First-principles data

Formula & Space group & System & measured & Functional & Remark & Result \\
\hline
Tl$_{4}$C$_{2}$TeS & R3m, rhombohedral & - & - & PBEsol & - & V/N 24.6 Å³/atom \\
wurtzite AlN & P63mc & - & formation enthalpy = -76.5 kcal/mol, or -1.66 eV/atom (298 K) & PBE & - & E$_{form}$ -1.34 eV per atom \\
monoclinic NaOH & P2$_{1}$/m, monoclinic & Sr substituting for Na (SrNa), 1 in 16 & - & r2SCAN & - & a 3.385 Å; b 3.422 Å; average nearest-neighbor distance at the 11-coordinate dopant site 2.669 Å \\
Sm-123 (Ba2Cu3O7Sm) & - & - & a = 3.85, b = 3.906, c = 11.734 Å (diffraction, on the paper's own axes) & PBEsol & - & a 3.803 Å; b 3.875 Å; c lattice constant 11.53 Å \\
AgBiS2 & R-3m & - & AgBiS2 (P-3m1): volume = 22.79 Å³/atom (diffraction) & r²SCAN+D4 & - & V/N 21.9 Å³/atom \\
TiInO$_{3}$ & R3c, rhombohedral & - & - & RPBE & doubtful: it includes the strain energy of another functional's geometry & ΔE$_{mix}$ vs. R$\bar{3}$c In$_{2}$O$_{3}$ and R$\bar{3}$c Ti$_{2}$O$_{3}$ 59.20 meV atom⁻¹ \\
Cu2SeO5 & C2/m & - & - & LDA & - & magnetic moment 0.00 μ_B/atom \\
CsKF$_{2}$ & P4/mmm, tetragonal & - & - & PET-MAD-S 1.6 (machine-learned potential) & doubtful: the cell and its end members may not have kept one structure & ΔE$_{mix}$ vs. Fm$\bar{3}$m CsF and Fm$\bar{3}$m KF 65.98 meV atom⁻¹ \\
CoAs2 & P21/c & (010) surface, 8.7 Å film & - & PBEsol & - & vacuum work function 4.96 eV \\
Pb$_{4}$SnSe$_{5}$ & R$\bar{3}$m, rhombohedral & Bi substituting for Se (BiSe) (site 2 of 3), 20% Bi & - & LAK & - & calculated energy gap between occupied and unoccupied states 0.000 eV \\
Fe$_{2}$GeSi & P2$_{1}$, monoclinic & (100)-oriented surface, 13.7 Å film & - & PET-OMat-S (machine-learned potential) & - & specific surface energy 1.52 J m⁻² \\
LaSbTe & P4/nmm & (100) surface, 10.9 Å film & - & MS2 & doubtful & near-Fermi-level density of states (DOS, window half-width ≈ 0.2 eV) 0.421 states/eV per atom \\
K4BePAs & R3m & (11-20) surface, 11.3 Å film & - & LDA & - & IP 2.41 eV \\
anticotunnite Na$_{2}$S & - & (001)-oriented surface, 4.2 Å film & - & HSE06@PBE & - & calculated E$_{gap}$ 2.47 eV \\
NiAs-type MnSb & P6$_{3}$/mmc, hexagonal & (10$\bar{1}$0)-oriented surface, 3.5 Å film & - & PBE & - & near-Fermi-level density of states (DOS, window half-width ≈ 0.2 eV) 0.462 states/eV per atom; spin polarization P close to the Fermi level -37.25 %; largest single-site spin moment (m$_{max}$) 3.467 μ_B \\
Sn$_{3}$SiO$_{8}$ & Immm, orthorhombic & - & - & PBEsol & - & a 6.168 Å; b 6.557 Å; c lattice constant 6.574 Å \\
TaNbCo6 & Fm-3m & Zr substituting for Ta, 1 in 4 & - & r2SCAN & - & a 7.222 Å; average nearest-neighbor distance at the 12-coordinate dopant site 2.589 Å; change in cell volume per atom 0.793 % \\
SiGe & Cm, monoclinic & neutral vacant Ge site (VGe) (site 2 of 5), 30-atom cell, Si-rich & - & AM05 & doubtful: it includes the strain energy of another functional's geometry & ΔE$_{f}$ 2.25 eV \\
Sr$_{2}$TiSnO$_{6}$ & P4/mmm, tetragonal & - & - & rigid-ion Morse (force field) & - & V/N 12.8 Å³/atom \\
In$_{3}$GaTeSe$_{3}$ & P3m1, trigonal & Si substituting for In (SiIn) (next to 1 In and 3 Se), 16.7% Si & - & r²SCAN+D3(BJ) & - & a 4.031 Å; c lattice constant 16.62 Å; average nearest-neighbor distance at the 4-coordinate dopant site 2.494 Å; change in cell volume per atom -1.939 % \\
Sb$_{2}$S$_{3}$ & R$\bar{3}$m, rhombohedral & - & Sb2S3 (Pnma): volume = 24.25 Å³/atom (173 K, diffraction) & PBE+D3(BJ) & - & V/N 23.6 Å³/atom \\
CdHgS2 & Pmn21 & - & - & Stillinger-Weber (force field) & - & V/N 25.0 Å³/atom \\
WMo$_{3}$S$_{3}$Se$_{5}$ & P3m1, trigonal & As substituting for S (AsS) (site 3 of 3), 1 in 9 & - & PET-OMat-S+D3(BJ) (machine-learned potential) & - & ΔE$_{sub}$ 1.56 eV \\
ScGe$_{2}$SbS$_{5}$ & P3m1, trigonal & ultrathin sheet, 1 layer & - & rev-vdW-DF2 & - & E$_{form}$ -0.78 eV per atom \\